## YIr3 (space group C2/m)
DFT-r2SCAN results
electronic density of states near the Fermi level (within about 0.4 eV): 0.831 states/eV per atom

## Ta₂W₂Mo (space group R3̄m), vanadium on the tungsten site, 1 in 14
DFT-HSE06 results
ΔE_sub: 0.2 eV

## V₂Ru₃Ir₃ (space group Pm), neutral iridium vacancy (site 2 of 3), 32-atom cell, from the pure elements
BEEF-vdW results
remark: doubtful: it includes the strain energy of another functional's geometry
ΔE_f: 2.9 eV

## Mg2RhBiO6 (space group R3), neutral Bi interstitial, 40-atom cell
DFT-r2SCAN results
maximum displacement of a host atom from its unrelaxed position: 2.039 Å

## PtSSe (space group R3̄m), 2D form, 2 layers
r2SCAN+D3(BJ) results
valence band maximum below the vacuum level: 6.4 eV

## (0001)-oriented manganese surface (space group P6₃/mmc), 4.0 Å film
WC results
electronic density of states near the Fermi level (within about 0.2 eV): 1.321 states/eV per atom

## (110)-oriented MgScRhPd surface (space group F4̄3m), 8.9 Å film
vdW-DF3-opt1 results
theoretical E_gap: 0.0 eV

## (112̄0)-oriented VMoN₂ surface (space group P6̄m2), 8.4 Å film
DFT-HSE06 results
remark: doubtful: it includes the strain energy of another functional's geometry
surface energy σ: 2.7 J/m^2

## Rh₃Cu (space group I4/mmm), neutral copper on the rhodium site (site 1 of 2), 32-atom cell
vdW-DF3-opt1 results
electronic density of states near the Fermi level (within about 0.4 eV): 1.252 states/eV per atom

## Sc4Sb2AsTe (space group P2/m), Bi substituting for As, 1 in 4
DFT-PBEsol results
electronic density of states near the Fermi level (within about 0.4 eV): 0.348 states/eV per atom

## tungsten (space group Im3̄m), substitutional rhenium impurity, 1 in 32
PET-OMat-S (machine-learned potential) results
ΔE_sub: 0.1 eV

## HfRe₃S₄Te₄ (space group R3m), neutral tellurium on the rhenium site, 24-atom cell
DFT-r2SCAN results
electronic density of states near the Fermi level (within about 0.4 eV): 0.431 states/eV per atom

## Mo4AgCuAl10 (space group Pmmm), neutral O interstitial, 32-atom cell
WC results
electronic density of states near the Fermi level (within about 0.4 eV): 0.232 states/eV per atom

## La6PSb5 (space group C2/m), (010) surface, 13.5 Å film
DFT-HSE06 results
electronic density of states near the Fermi level (within about 0.2 eV): 0.149 states/eV per atom

## strontium orthogermanate (space group Fddd), gallium on the germanium site, 1 in 4
RS-DDH results
theoretical largest E_g near the Fermi energy: 4.423 eV
theoretical energy gap between occupied and unoccupied states: 1.387 eV
total spin magnetic moment of the cell: 1 μ_B
largest single-site spin moment (m_max): 0.229 μ_B

## TiNi3Zn2 (space group P-3m1)
DFT-HSE06 results
electronic density of states near the Fermi level (within about 0.4 eV): 0.507 states/eV per atom

## Sn₃Se₄ (space group C2/m)
DFT (LDA) results
theoretical E_gap: 0.0 eV

## BaSF (space group C2/m), (100) surface, 5.9 Å film
DFT-r2SCAN results
theoretical minimum direct band gap: 2.434 eV
measured: bulk BaSF (C2/m): band gap 2.7 eV (optical reflectance)

## Fe4Co3Pd (space group I4/mmm)
DFT-HSE06 results
electronic density of states near the Fermi level (within about 0.2 eV): 0.245 states/eV per atom
spin polarization near the Fermi level: -16.93 %
largest single-site spin moment (m_max): 3.336 μ_B

## Ti₃VWC₅ (space group R3m), phosphorus on the carbon site (site 4 of 5), 1 in 20
N12 results
remark: doubtful: it includes the strain energy of another functional's geometry
ΔE_sub: 0.7 eV

## Hf₂MoPt (space group Fm3̄m), zirconium on the hafnium site, 6.25% Zr
SOGGA results
electronic density of states near the Fermi level (within about 0.4 eV): 0.425 states/eV per atom

## TaNb3Co8Ga4 (space group Pm-3m)
WC results
remark: doubtful: it includes the strain energy of another functional's geometry
heat of formation: -0.4 eV atom⁻¹

## BaLaS₂F (space group P4/nmm)
DFT-HSE06 results
atomic volume: 26 A^3/atom

## Pd₆NiAl₂, thin (001)-oriented layer, about 12 Å thick ({110} on the underlying tetragonal axes), with Mg for the outermost Al
DFT-PBEsol results
electronic density of states near the Fermi level (within about 0.2 eV): 0.855 states/eV per atom
spin polarization near the Fermi level: -31.51 %
largest single-site spin moment (m_max): 0.408 μ_B